* Mo4SSe7 (Pm), neutral Se vacancy (site 2 of 7), 24-atom cell, from the pure elements: PBE+D3(BJ) ΔE_f 3.09 eV
* GeSiCSn (11-20) surface (P3m1), 7.4 Å film: DFT (PBEsol) E_vac − E_CBM 4.34 eV
* B1 lithium chloride: r2SCAN meta-GGA unit-cell edge length a 5.117 angstrom, crystallographic density D_x 2.101 g/cm3, mean nearest-neighbor separation 2.559 angstrom, smallest interatomic separation 2.559 angstrom; vs measured: a = 5.13 Å (cF8), density = 2.07 g/cm³ (theoretical density)
* fluorite calcium fluoride, O on the F site, 1 in 16: optB88-vdW (remark: doubtful: it includes the strain energy of another functional's geometry) substitutional energy 4.48 eV
* YTaO4 (yttrium tantalate) (P2_1), (100) slab, 15.3 Å film: DFT (PBEsol) calculated minimum direct band gap 2.930 eV; vs measured: bulk YTaO4 (C2/c): band gap = 5.0 eV (transmittance)
* B2 iron rhodium (110) surface (Pm-3m), 8.5 Å film: optB88-vdW vacuum work function 4.78 eV
* Fe2CoNi5 (Pmmm): r2SCAN meta-GGA DOS within ~0.4 eV of E_F 0.500 states/eV per atom, degree of spin polarisation around E_F -46.38 %, highest spin magnetic moment among all atomic sites 3.147 μB
* Zr6FeTeS (P-6): MACE-MPA-0 (machine-learned potential) isotropic aggregate V_S 2.668 km s⁻¹, θ_D from elastic constants 328.4 K
* Cd4Zn2S3Se3 (P3m1), neutral Se self-interstitial, 36-atom cell: DFT (PBE) max. displacement of host atoms 1.263 angstrom
* wurtzite boron nitride: HSE06 hybrid DFT calculated bandgap 6.53 eV; vs measured: BN (hexagonal, P63/mmc): band gap = 5.9 eV
* baddeleyite-type titanium dioxide (001) surface (P2_1/c), 4.9 Å film: r2SCAN meta-GGA (remark: doubtful: it includes the strain energy of another functional's geometry) specific surface energy 0.86 J/m²; vs measured: TiO2 (rutile, P42/mnm): mean surface energy = 2.2 J/m² (surface enthalpy)
* SnSi5C6 (P3m1), P on the Si site (site 5 of 5), 1 in 15: DFT (PBE) (remark: doubtful) total spin moment per cell 0.250 μB, highest spin magnetic moment among all atomic sites 0.011 μB
* In4P3As (010) surface (Cm), 4.2 Å film: HSE06@PBE calculated bandgap 2.62 eV
* Pb2HfTiO6 (I4/m): r2SCAN meta-GGA maximum phonon frequency at Γ (simulation cell) 807.5 cm-1
* TiSnS4 (P2/m), two-dimensional crystal, 2 layers: PBE+D3(BJ) (remark: doubtful) vacuum work function 6.35 eV
* GeSi4 (C2/m), As substituting for Ge, 1 in 6: DFT (PBEsol) (remark: doubtful: it includes the strain energy of another functional's geometry) substitutional energy 0.47 eV